Simulation summary

H8Mn3P2O12 [P21/c] was studied in PBEsol (remark: not the ground state), where its volume equals 9.2 Å³/atom. Ti2SnPtS8 [P2/m] (-0.5% biaxial strain in the (001) plane) was studied in rev-vdW-DF2, where its volume equals 19.9 Å³/atom. Co2NiCu5 [C2/m] was studied in EAM (force field), where its lowest optical phonon at the zone centre (negative if imaginary) equals -75.12 cm⁻¹. Within PET-OMat-S (machine-learned potential), YPt2Sn2 [I4/mmm] (remark: without LO-TO splitting) is found to have a top optical phonon of 213 cm-1. Within PBEsol, ScSn2TaO6 [P4/mmm] is found to have an energy of formation of -2.28 eV/atom. La4O3 [I4/mmm] was studied in SevenNet-0 (machine-learned potential), where its volume equals 19.9 Å³/atom. Within HSE06, Ba4Zr3TiO12 [P4/mmm] (at 2 GPa) is found to have a computed smallest direct gap of 3.411 eV. K2PbCd2Te4 [C2/m] was studied in r²SCAN, where its computed smallest direct gap equals 1.693 eV. post-perovskite MgGeO3 (at 8 GPa) was studied in r²SCAN, where its volume equals 8.8 Å³/atom. In experiments on MgGeO3 (C2/c) at ambient pressure, the volume is 10.88 Å³/atom (293 K, diffraction). Within PBEsol, CuS [C2/c] is found to have a density of states within about 0.4 eV of the Fermi level of 0.378 states/eV per atom, a shear modulus (Hill average) of 21.74 GPa, a Young's modulus (Hill average) of 57.70 GPa, a Poisson's ratio (Hill average) of 0.327, a longitudinal speed of sound in a polycrystal of 4.056 km/s and a transverse speed of sound in a polycrystal of 2.056 km/s. wurtz-stannite Cu2ZnSiS4 (+1.5% uniaxial strain along [001]) was studied in mBJ, where its onset of strong absorption (10 per μm) equals 3.270 eV, its reflectance at 589 nm equals 19.95 %, its refractive index at 589 nm equals 2.614, its extinction coefficient at 589 nm equals 0.003, its refractive index at 193 nm equals 2.619 and its extinction coefficient at 193 nm equals 1.235. TiPdNi4 [F-43m] (+2.4% uniaxial strain along [001]) was studied in HSEsol, where its computed band gap equals 0.00 eV. Within PET-OMAD-S (machine-learned potential), Y2ScAlN4 [Cmmm] is found to have a lowest optical phonon at the zone centre (negative if imaginary) of -208.5 cm⁻¹. Within r²SCAN, alpha-KrF2 [I4/mmm] (remark: doubtful: it includes the strain energy of another functional's geometry) is found to have an energy of formation of -0.06 eV/atom. Experiment gives KrF2 (solid) a formation enthalpy of 18.8 kJ/mol (298 K). B7N4P3 [I-4m2] (+3% uniaxial strain along [100], other dimensions held) was studied in HSE06, where its mean distance to the nearest neighbour equals 1.729 Å, its shortest distance from B to its first shell of neighbours equals 1.647 Å and its longest distance from B to its first shell of neighbours equals 1.872 Å. Within HSE06, Mn3Co2PtNi2 [Fmmm] (remark: doubtful: the cell isn't fully relaxed) is found to have a density of states within about 0.2 eV of the Fermi level of 0.290 states/eV per atom, a spin polarisation near the Fermi level of -28.72 % and a largest spin moment on one atom of 4.124 μB. Within AM05, Co4NiAg3 [R-3m] is found to have a net moment of 0.93 μB/atom. Within r²SCAN, Sc5As4Se [Immm] is found to have a density of states within about 0.2 eV of the Fermi level of 0.199 states/eV per atom. B7NP6 [I-4m2] was studied in r²SCAN, where its mean electron mass equals 0.34 m_e. Within r²SCAN, CoPtPd2 [Pmm2] is found to have a bulk modulus of 200 GPa. Within r²SCAN, K3MnSi2O7 [P-1] is found to have a net moment of 0.31 μB/atom. Within GAM, TaWRh4Ni2 [P1] is found to have a computed band gap of 0.00 eV. Within r²SCAN, Y2Ni2Ga3 [C2/m] is found to have a lattice constant a of 10.11 Å, a lattice constant b of 4.006 Å, a lattice constant c of 6.773 Å, a density of 6.848 g/cm³, a mean distance to the nearest neighbour of 2.558 Å and a β of the conventional cell of 116.9 °. Within LDA, V5CrMn6 [Immm] (remark: doubtful: it includes the strain energy of another functional's geometry) is found to have an energy of formation of -0.25 eV/atom.